Calculated properties

- BiTiO3 (R3m): TPSS (remark: doubtful: it includes the strain energy of another functional's geometry) ΔEf -2.1 eV per atom
- rock-salt TiC (Fm-3m), on the lattice of TiN: AM05 DOS near EF (about ±0.2 eV) 0.144 states/eV per atom, G_Hill 217.9 GPa, modulus of elasticity (Hill average) 538.2 GPa, elastic tensor component C11 717.2 GPa, elastic tensor component C12 148.8 GPa, elastic tensor component C44 182.3 GPa [experiment: unstrained TiC (Fm-3m): C11 512 GPa (single crystal), C44 178 GPa (single crystal, 298 K); unstrained TiC (NaCl structure, Fm-3m): C12 113 GPa; unstrained TiC (NaCl type, Fm-3m): Young's modulus 451 GPa (298 K); unstrained TiC (face centered cubic, Fm-3m): shear modulus 186 GPa]
- Sb2O3 (Pccn), +4.5% biaxial strain in the (001) plane, other dimensions held: HSE06@PBE calculated bandgap energy 3.2 eV [experiment: Sb2O3 (Pccn): optical gap 3.32 eV (taking the transition as direct, at an unstated temperature, by diffuse reflectance, on a powder)]
- O8Sn3V2, sheet, under an in-plane biaxial strain of +3.6%: GGA-PBE ⟨dNN⟩ 1.822 Å, thickness between the outermost atoms 4.876 Å, shortest bond length from O to its first coordination sphere 1.713 Å, longest O–neighbour distance in the first coordination sphere 1.774 Å
- tetragonal CoFeNi6 (P4/mmm, no. 123): PET-OMat-S (machine-learned potential) lowest optical-branch frequency at the BZ center (negative for an imaginary mode) 151.1 1/cm
- GeSeSnTe, sheet, uniaxial ΔL/L0 = +0.8% along the in-plane direction orthogonal to a shortest lattice vector: rSCAN (remark: doubtful) CBM depth below vacuum 3.2 eV
- tetragonal Al2Ru (I4/mmm, no. 139), at p = 10 GPa: DFT-LDA V/N 13 Å3/atom
- tetragonal ordered Hg0.5Zn0.5Te (P-4m2, no. 115), (110) biaxial strain, ε = -1.5%: Stillinger-Weber (force field) V/N 31 Å3/atom
- tetragonal CaCoO2 (P4/mmm, no. 123), -0.8% strain applied along the [100] axis: GGA-PBE net magnetic moment μ 0.5 μB/atom
- rock-salt FNa (Fm-3m, no. 225), applied [001]–[110] shear of +3%: GGA-PBE ⟨dNN⟩ 2.358 Å, shortest bond length from Na to its first coordination sphere 2.358 Å, longest Na–neighbour distance in the first coordination sphere 2.358 Å
- orthorhombic As2CrRu (Pmc21, no. 26): GGA-PBEsol V/N 15 Å3/atom
- tetragonal O6Pb2RuTi (I4/m, no. 87): GGA-PBEsol DOS near EF (about ±0.2 eV) 0.320 states/eV per atom, spin polarization around the Fermi energy -51.68 %, maximum atom-resolved spin moment 1.304 μ_B
- tetragonal spinel Mn3O4, -2.25% strain applied along the [001] axis: GGA-PBE (remark: not the ground state) a-axis length 5.863 Å, cell parameter along the c axis 9.398 Å, ρ_calc 4.705 g/cm³, ⟨dNN⟩ 1.969 Å, shortest bond length from O to its first coordination sphere 1.958 Å, longest O–neighbour distance in the first coordination sphere 2.030 Å [experiment: unstrained Mn3O4 (hausmannite, I41/amd): a = 5.762, c = 9.47 Å, density 4.84 g/cm³ (given as specific gravity)]
- trigonal BeO2Zn (P3m1, no. 156), (0001) biaxial strain, ε = -0.75%: GGA-PBE calculated lowest direct bandgap 2.115 eV
- MgZnSSe (P3m1): r²SCAN V/N 23 Å3/atom
- Sn2HfGeAs4 (Cm): r²SCAN ΔEf -0.1 eV per atom
- orthorhombic AlLiNb2O6 (Pmm2, no. 25), at p = 2 GPa: GGA-PBEsol calculated bandgap energy 0.0 eV
- SeSn, sheet, with the lattice vectors of GeSe: GGA-PBEsol calculated lowest direct bandgap 1.127 eV
- orthorhombic H4O3Sr (Pmc21, no. 26): PBE+D3(BJ) conduction-band effective mass 0.48 m0
- rhombohedral CO3Zn (R-3c, no. 167), with the lattice vectors of CdCO3: GGA-PBEsol conduction-band effective mass 0.54 m0
- 1T-PdTe2: GGA-PBEsol (remark: doubtful) bare in-plane plasma frequency ωp,ab 5.863 eV [experiment: plasma energy 4.5 eV (in the basal plane, 10 K, infrared reflectivity)]
- monoclinic CaO4SnZn2 (C2/m, no. 12): SevenNet-l3i5 (machine-learned potential) B0 82 GPa
- orthorhombic Ce2S5Sn (Pbam, no. 55): GGA-PBE net magnetic moment μ 0.2 μB/atom
- monoclinic CNNbW (Cm, no. 8): r2SCAN+SOC DOS near EF (about ±0.4 eV) 0.117 states/eV per atom
- tetragonal Ge2W (I4/mmm, no. 139), at p = 3 GPa: PET-MAD-S 1.6 (machine-learned potential) (remark: without LO-TO splitting) highest phonon wavenumber at q = 0 (without LO–TO splitting) 272 1/cm
- trigonal AlAsGaSb (P3m1, no. 156), +0.8% strain applied along the [0001] axis: DFT-LDA (remark: without LO-TO splitting) highest phonon wavenumber at q = 0 (without LO–TO splitting) 329 1/cm
- Cu2SSe (P3m1), -1% biaxial strain in the (100) plane: SevenNet-l3i5 (machine-learned potential) E_strain 0.787 meV atom⁻¹, mean biaxial stress (tension positive) -0.761 GPa
- rhombohedral Al2LaO6Y (R32, no. 155): AM05 (remark: doubtful) hole effective mass mh* harmonically averaged over directions 0.972 m0
- trigonal BaMg2P2 (P-3m1, no. 164), (10-10) biaxial strain, ε = +1.2%: GGA-PBE lowest optical-branch frequency at the BZ center (negative for an imaginary mode) 93.35 1/cm, average ε∞ 8.388
- sphalerite (SZn): DFT-LDA (remark: without LO-TO splitting) highest phonon wavenumber at q = 0 (without LO–TO splitting) 295 1/cm [experiment: highest zone-centre phonon 277 cm⁻¹ (Raman scattering at room temperature)]
- orthorhombic N2ScTi (Pmmn, no. 59): GGA-PBE a-axis length 3.080 Å, b lattice parameter 4.382 Å, cell parameter along the c axis 6.198 Å, ρ_calc 4.798 g/cm³, ⟨dNN⟩ 2.150 Å, shortest bond length from Sc to its first coordination sphere 2.192 Å
- KScTi2O6 (Amm2): GGA-PBE conduction-band effective mass 5.00 m0